Simulation summary

B2NAs [P3m1], on the lattice of B2NP; DFT-LDA; calculated E_gap: 0.00 eV
rhombohedral copper gallium telluride [R3m, No. 160]; HSE06 hybrid DFT; calculated E_gap: 0.00 eV; vs lab value: CuGaTe2 (phase not stated): band gap = 1.23 eV (298 K, direct)
3R-MoSSe [R3m, No. 160]; PBE0@PBE; calculated E_gap: 1.76 eV; vs lab value: MoSSe (Janus 1H monolayer, P3m1): optical gap = 1.75 eV (monolayer, 77 K, photoluminescence)
trigonal Al₃P₂As [P3m1, No. 156]; GW (G0W0 from PBE); calculated E_gap: 2.03 eV
tetragonal Hf₂SnSrO₆ [P4/mmm, No. 123]; HSE06@PBE; calculated E_gap: 4.16 eV
alpha-quartz silica; HSE06@PBE; calculated E_gap: 7.67 eV; vs lab value: band gap = 9.0 eV (quartz, approximate)
cubic FeMnSc₂O₆ [Fm3̄m, No. 225]; r2SCAN meta-GGA; calculated E_gap: 0.00 eV
monoclinic Al₆PAs₃Sb₂ [Cm, No. 8], under 2 GPa; HSE06@PBE; calculated E_gap: 1.35 eV
monoclinic ordered Cd₀.₅Zn₀.₅Al₂O₄ [Cm, No. 8], under +1.12% shear between [010] and [100]; DFT (PBEsol); calculated E_gap: 1.98 eV
monoclinic AlIn₂NSb₂ [C2/m, No. 12]; DFT (PBE); calculated E_gap: 0.00 eV
monoclinic ordered Hf₀.₅Zr₀.₅Si₀.₅Ge₀.₅ [Pm, No. 6]; WC; calculated E_gap: 0.00 eV
kesterite-type CZTSe, under +2.25% shear between [110] and [001]; PBEsol+D3(BJ); calculated E_gap: 0.00 eV; vs lab value: unstrained Cu2ZnSnSe4 (tetragonal, I-4): band gap = 1.0 eV
monoclinic ordered In₀.₅Al₀.₅N [Cm, No. 8], +3% strain along [100], no Poisson relaxation; HSE06+D3(BJ); calculated E_gap: 2.38 eV; vs lab value: In0.5Al0.5N (alloy, wurtzite, P63mc): optical gap = 2.56 eV (film, sputtered on sapphire, degenerate n-type 10^20-10^21 cm-3, Burstein-Moss shifted)
antifluorite sodium selenide, under uniaxial strain of -1% in the [001] direction; GW (G0W0 from PBE); calculated E_gap: 3.46 eV
tetragonal ordered SrHf₀.₅Zr₀.₅O₃ [I4/m, No. 87], +1.6% biaxial strain in (001), no Poisson relaxation; DFT (PBE); calculated E_gap: 3.87 eV
trigonal ordered K₁.₅Na₀.₅TeO₃ [P3̄, No. 147], -3.6% isotropic strain within the (0001) plane; HSE06 hybrid DFT; calculated E_gap: 4.73 eV
monoclinic ordered Mg₀.₃₇₅Cd₀.₅Hg₀.₁₂₅Se [Pm, No. 6], -2% isotropic strain within the (010) plane; B3LYP; calculated E_gap: 2.26 eV
Bi2O2Se [I4/mmm], +1.6% biaxial strain in the (001) plane, other dimensions held; HSE06@PBE; calculated E_gap: 0.98 eV
tetragonal PbTiO3 [P4mm]; GW (G0W0 from LDA); calculated E_gap: 3.32 eV
CuP2 [P21/c], +2.4% uniaxial strain along [010], other dimensions held; HSE06+D3(BJ); calculated E_gap: 1.50 eV; vs lab value: unstrained CuP2 (P21/c): band gap = 1.55 eV (optical absorption edge at room temperature)
cubic diamond (carbon); GW (G0W0 from PBE); calculated E_gap: 5.40 eV; vs lab value: band gap = 5.47 eV (diamond)
rhombohedral TiBi₂PbO₆ [R32, No. 155], under 6 GPa; HSE06 hybrid DFT; calculated E_gap: 1.66 eV
CsK3Hg4Sb4 [P2/m], +1.5% uniaxial strain along [100]; WC; calculated E_gap: 0.00 eV
orthorhombic AlCuTi₂ [Pmmm, No. 47]; DFT (PBE); calculated E_gap: 0.00 eV